{"compound": "Hf2SnSe6", "space_group": "R-3, rhombohedral", "method": "rVV10", "remark": "without LO-TO splitting", "highest optical phonon frequency at Γ [cm^-1]": 210}
{"compound": "AgMg2AlTe4", "space_group": "I-42m, tetragonal", "system": "under an applied pressure of 1.5 GPa", "method": "DFT (r2SCAN)", "remark": "without LO-TO splitting", "highest optical phonon frequency at Γ [cm^-1]": 318}
{"compound": "Ni2CuGa3", "space_group": "P-3m1, trigonal", "system": "in the Ni2CuAl3 lattice", "method": "DFT (PBEsol)", "remark": "without LO-TO splitting", "highest optical phonon frequency at Γ [cm^-1]": 228}
{"compound": "TaSi2C3", "space_group": "P3m1, trigonal", "system": "-1% axial strain in the [0001] direction", "method": "HSEsol", "remark": "without LO-TO splitting", "highest optical phonon frequency at Γ [cm^-1]": 840}
{"compound": "AlSI", "space_group": "C2/m, monoclinic", "method": "r2SCAN+D3(BJ)", "remark": "without LO-TO splitting", "highest optical phonon frequency at Γ [cm^-1]": 463}
{"compound": "Ag2Pt5", "space_group": "I4/mmm, tetragonal", "system": "in the Ag2Ru5 lattice", "method": "DFT (PBEsol)", "remark": "without LO-TO splitting", "highest optical phonon frequency at Γ [cm^-1]": 231}
{"compound": "BaZrS3", "space_group": "Cmmm, orthorhombic", "method": "PET-OMat-S (machine-learned potential)", "remark": "without LO-TO splitting", "highest optical phonon frequency at Γ [cm^-1]": 366}
{"compound": "N2SeS2O2", "space_group": "C2/c, monoclinic", "system": "under an applied pressure of 1 GPa", "method": "PET-OMat-S+D3(BJ) (machine-learned potential)", "remark": "without LO-TO splitting", "highest optical phonon frequency at Γ [cm^-1]": 1116}
{"compound": "Zn3In2O6", "space_group": "R3m, rhombohedral", "system": "-1.5% (0001) biaxial strain", "method": "hybrid DFT (HSE06)", "remark": "without LO-TO splitting", "highest optical phonon frequency at Γ [cm^-1]": 762}
{"compound": "TiTe", "space_group": "P-6m2, hexagonal", "method": "DFT (LDA)", "remark": "without LO-TO splitting", "highest optical phonon frequency at Γ [cm^-1]": 260}
{"compound": "Ti2AgCu", "space_group": "P4mm, tetragonal", "method": "PET-MAD-S 1.6 (machine-learned potential)", "remark": "without LO-TO splitting", "highest optical phonon frequency at Γ [cm^-1]": 305}
{"compound": "TiGeO4", "space_group": "I-4m2, tetragonal", "system": "-2% (001) biaxial strain", "method": "DFT (PBEsol)", "remark": "without LO-TO splitting", "highest optical phonon frequency at Γ [cm^-1]": 796}
{"compound": "LaTeF", "space_group": "P6_3/mmc, hexagonal", "method": "AM05", "remark": "without LO-TO splitting", "highest optical phonon frequency at Γ [cm^-1]": 249}
{"compound": "BaScGeF", "space_group": "P4/nmm, tetragonal", "system": "+1% (110) biaxial strain", "method": "DFT (r2SCAN)", "remark": "without LO-TO splitting", "highest optical phonon frequency at Γ [cm^-1]": 255}
{"compound": "ScIn2N3", "space_group": "P-3m1, trigonal", "system": "-1.5% (0001) biaxial strain", "method": "DFT (PBEsol)", "remark": "without LO-TO splitting", "highest optical phonon frequency at Γ [cm^-1]": 602}
{"compound": "Ru7Pt", "space_group": "P-6m2, hexagonal", "method": "DFT (PBEsol)", "remark": "without LO-TO splitting", "highest optical phonon frequency at Γ [cm^-1]": 273}
{"compound": "Ag3AsO4", "space_group": "P-43n, cubic", "system": "(001)-plane biaxial strain: +3%, cell clamped out of plane", "method": "DFT (PBEsol)", "remark": "without LO-TO splitting", "highest optical phonon frequency at Γ [cm^-1]": 711}
{"compound": "Ag2HgPbS2Te2", "space_group": "Fmm2", "method": "DFT (r2SCAN)", "remark": "without LO-TO splitting", "highest optical phonon frequency at Γ [cm^-1]": 241}
{"compound": "ZnGa6SiN8", "space_group": "P-42m", "method": "DFT (PBEsol)", "remark": "without LO-TO splitting", "highest optical phonon frequency at Γ [cm^-1]": 798}
{"compound": "Al8Ga", "space_group": "I4/mmm, tetragonal", "method": "PET-MAD-S 1.6 (machine-learned potential)", "remark": "without LO-TO splitting", "highest optical phonon frequency at Γ [cm^-1]": 281}
{"compound": "ordered Mg0.5Cd0.5Se0.5S0.5", "space_group": "Pmm2, orthorhombic", "system": "-1.5% (001) biaxial strain", "method": "HSE03", "remark": "without LO-TO splitting", "highest optical phonon frequency at Γ [cm^-1]": 277}
{"compound": "MgZnPbSnS4", "space_group": "P2/m, monoclinic", "system": "-1.2% axial strain in the [010] direction", "method": "CHGNet 0.3.0 (machine-learned potential)", "remark": "without LO-TO splitting", "highest optical phonon frequency at Γ [cm^-1]": 271}
{"compound": "Ag10InSn", "space_group": "C2/m, monoclinic", "system": "(001)-plane biaxial strain: +3%, cell clamped out of plane", "method": "DFT (r2SCAN)", "remark": "without LO-TO splitting", "highest optical phonon frequency at Γ [cm^-1]": 135}
{"compound": "Ca3PbF8", "space_group": "Pm-3m, cubic", "system": "+1.6% (001) biaxial strain", "method": "DFT (PBEsol)", "remark": "without LO-TO splitting", "highest optical phonon frequency at Γ [cm^-1]": 381}
{"compound": "LiAlS2", "space_group": "P-3m1", "method": "DFT (PBEsol)", "remark": "without LO-TO splitting", "highest optical phonon frequency at Γ [cm^-1]": 493}
{"compound": "Rh7Ga", "space_group": "Fm-3m", "system": "+0.8% uniaxial strain along [001]", "method": "DFT (r2SCAN)", "remark": "without LO-TO splitting", "highest optical phonon frequency at Γ [cm^-1]": 263}
{"compound": "Na2WO4", "space_group": "I-42m, tetragonal", "method": "DFT (PBEsol)", "remark": "without LO-TO splitting", "highest optical phonon frequency at Γ [cm^-1]": 923, "lab value": "Na2WO4 (cubic spinel, Fd-3m): highest zone-centre phonon 925 cm⁻¹ (powder, 300 K, Raman spectroscopy)"}
{"compound": "LiZn2ScSe4", "space_group": "I-42m, tetragonal", "system": "under an applied pressure of 0.5 GPa", "method": "DFT (r2SCAN)", "remark": "without LO-TO splitting", "highest optical phonon frequency at Γ [cm^-1]": 358}
{"compound": "PdS2Cl6", "space_group": "P-1, triclinic", "method": "rVV10", "remark": "without LO-TO splitting", "highest optical phonon frequency at Γ [cm^-1]": 452}
{"compound": "ScAl2Si", "space_group": "I4/mmm, tetragonal", "method": "SevenNet-l3i5 (machine-learned potential)", "remark": "without LO-TO splitting", "highest optical phonon frequency at Γ [cm^-1]": 332}
{"compound": "BaWF6", "space_group": "R-3m, rhombohedral", "method": "PET-MAD-S 1.6 (machine-learned potential)", "remark": "without LO-TO splitting", "highest optical phonon frequency at Γ [cm^-1]": 663}
{"compound": "Sr2CAs2ClBr", "space_group": "Cm, monoclinic", "system": "-1% axial strain in the [010] direction", "method": "DFT (r2SCAN)", "remark": "without LO-TO splitting", "highest optical phonon frequency at Γ [cm^-1]": 1121}